Simulation summary

| compound | symmetry | functional | cell volume per atom [Å³/atom] | experimental value |
|---|---|---|---|---|
| orthorhombic SiO2 | #19 | r²SCAN | 15.0 | SiO2 (P3121): volume 12.58 Å³/atom (diffraction) |